Q: What does r2SCAN+rVV10 shifted to the HSE06 gap give for Bi3IrS6 [#11]?
A: The zero-frequency electronic refractive index is 3.38, the electronic dielectric constant is 11.4, the index of refraction at 589 nm is 3.79, the long-wavelength refractive-index anisotropy is 0.233, the optical anisotropy Δn (589 nm) is 0.535 and the direct optical absorption onset E_onset at 1 μm⁻¹ is 1.65 eV.

Task: estimate the r2SCAN+rVV10 shifted to the HSE06 gap result for SmBr2F [#160].
Answer: zero-frequency electronic refractive index 1.90, electronic dielectric constant 3.62, index of refraction at 589 nm 1.94, long-wavelength refractive-index anisotropy 0.008, optical anisotropy Δn (589 nm) 0.009 and constringence 33

Task: estimate the r2SCAN shifted to the HSE06 gap+SOC result for Sr8AuSb5 [#82].
Answer: zero-frequency electronic refractive index 3.22, electronic dielectric constant 10.4, index of refraction at 589 nm 3.35, long-wavelength refractive-index anisotropy 0.133, optical anisotropy Δn (589 nm) 0.258 and direct optical absorption onset E_onset at 1 μm⁻¹ 1.08 eV

Q: What does r2SCAN shifted to the HSE06 gap give for LaAlO3 [#2]?
A: The zero-frequency electronic refractive index is 1.84, the electronic dielectric constant is 3.40, the index of refraction at 589 nm is 1.87, the long-wavelength refractive-index anisotropy is 0.034, the optical anisotropy Δn (589 nm) is 0.035 and the constringence is 47.
Experimentally, LaAlO3 (R-3c) has a refractive index of 2 (at 1240 nm, spectroscopic ellipsometry). Experimentally, LaAlO3 (phase not stated) has an electronic permittivity of 4.

Q: What does r2SCAN+U+rVV10 shifted to the HSE06 gap give for TlFe2SnCl8 [P1]?
A: The zero-frequency electronic refractive index is 1.92, the electronic dielectric constant is 3.70, the index of refraction at 589 nm is 2.01, the long-wavelength refractive-index anisotropy is 0.051, the optical anisotropy Δn (589 nm) is 0.069 and the direct optical absorption onset E_onset at 1 μm⁻¹ is 2.74 eV.

Q: What does r2SCAN+U shifted to the HSE06 gap give for CsCeCo2F8 [#148]?
A: The zero-frequency electronic refractive index is 1.49, the electronic dielectric constant is 2.21, the index of refraction at 589 nm is 1.50, the long-wavelength refractive-index anisotropy is 0.002, the optical anisotropy Δn (589 nm) is 0.004 and the constringence is 69.

Q: What does r2SCAN shifted to the HSE06 gap give for ordered Na1.5Li0.5ZnH4 [#164]?
A: The zero-frequency electronic refractive index is 1.82, the electronic dielectric constant is 3.32, the index of refraction at 589 nm is 1.87, the long-wavelength refractive-index anisotropy is 0.017, the optical anisotropy Δn (589 nm) is 0.020 and the constringence is 22.

Task: estimate the r2SCAN shifted to the HSE06 gap result for K2NiIO6 [#12].
Answer: zero-frequency electronic refractive index 1.84, electronic dielectric constant 3.37, index of refraction at 589 nm 1.90, long-wavelength refractive-index anisotropy 0.326, optical anisotropy Δn (589 nm) 0.389 and constringence 17